DFT results

Task: estimate the PBEsol result for Sr2Cu2O5 (strontium copper oxide) (Pbam) (+2.4% [100] uniaxial strain, lateral dimensions fixed).
Answer: calculated energy band gap 0.0 eV

Q: What does LDA give for NiInGaTe4 (nickel indium gallium telluride) (I-4)?
A: The calculated energy band gap is 0.0 eV.

As measured, InGaS3 (P61) at ambient pressure has a band gap of 2.73 eV (imaging spectroscopic ellipsometry).
Q: What does r2SCAN give for InGaS3 (indium gallium sulfide) (P61) (external pressure of 1.5 GPa)?
A: The calculated energy band gap is 2.7 eV.

Task: estimate the PBEsol result for Ag12Al5In intermetallic (P-62m).
Answer: calculated energy band gap 0.0 eV

Task: estimate the LDA result for As3Ga6P2Sb (Cm) (+3% [001] uniaxial strain, lateral dimensions fixed).
Answer: calculated energy band gap 0.0 eV

Task: estimate the CAM-B3LYP+SOC result for C6H6In2Cl2Se4 (P-1) (at 1 GPa).
Answer: calculated energy band gap 6.8 eV

Q: What does LAK give for Ni2PtCu4Al3 (P3m1)?
A: The calculated energy band gap is 0.0 eV.

Q: What does HSE06 give for InAl4P4As (I-4)?
A: The calculated energy band gap is 2.3 eV.

Q: What does r²SCAN+rVV10 give for Hf3Rh5 intermetallic (Pbam)?
A: The calculated energy band gap is 0.0 eV.

Q: What does HSE06 give for Mn2Co4AlSn (R-3m) (on the lattice of Mn2Co4AlGe)?
A: The calculated energy band gap is 0.0 eV.

Q: What does HSE06 give for GeSe6Sn2 (P-3m1)?
A: The calculated energy band gap is 0.7 eV.

Q: What does HLE17 give for PdS2Se2W (C2/m)?
A: The calculated energy band gap is 0.0 eV.

Q: What does HSE06@PBE give for GaAl5P4As2 (Cm) (+1% biaxial strain in the (001) plane)?
A: The calculated energy band gap is 2.2 eV.

Task: estimate the optB88-vdW result for Co2NiAgAl4 (Pmm2).
Answer: calculated energy band gap 0.0 eV

Task: estimate the PBEsol result for PtZn8 intermetallic (I4/mmm).
Answer: calculated energy band gap 0.0 eV

Task: estimate the DD-r²SCANH result for CaGa4O7 (calcium gallium oxide) (C2/c) (+1.5% [010] uniaxial strain, lateral dimensions fixed).
Answer: calculated energy band gap 5.8 eV

As measured, unstrained Ga2Se3 (phase not stated) has a band gap of 2.0 eV.
Task: estimate the PBE0-1/3 result for Ga2Se3 (gallium selenide) (Pnma) (at the lattice parameters of Sb2Se3).
Answer: calculated energy band gap 2.6 eV

Task: estimate the HSE06 result for Cu4GeSe4SiTe4Zn2 (Amm2) (at the lattice parameters of Cu4Zn2SiGeS4Te4).
Answer: calculated energy band gap 0.6 eV

Q: What does HSE06 give for As2BaO8V (C2/m) (external pressure of 5 GPa)?
A: The calculated energy band gap is 2.8 eV.

Task: estimate the HSE06+D3(BJ) result for Mo2S4Se2V (P3m1) (remark: doubtful).
Answer: calculated energy band gap 0.9 eV

When MgMoO4 (C2/m) is measured, the band gap is 4.97 eV (single crystal, optical absorption edge).
Q: What does PBEsol give for MgMoO4 (magnesium molybdenum oxide) (I41/a)?
A: The calculated energy band gap is 2.4 eV.

In experiments on CoGe2 (phase not stated), the band gap is 0 eV (metallic, no gap).
Q: What does HSE03 give for CoGe2 (cobalt germanide) (C2/m)?
A: The calculated energy band gap is 0.0 eV.

Task: estimate the HSE06 result for Nb3Ru4In intermetallic (R-3m) (+1.5% biaxial strain in (0001), no Poisson relaxation).
Answer: calculated energy band gap 0.0 eV

Task: estimate the r²SCAN+D4 result for AsIn6N3P2 (Pmm2).
Answer: calculated energy band gap 0.0 eV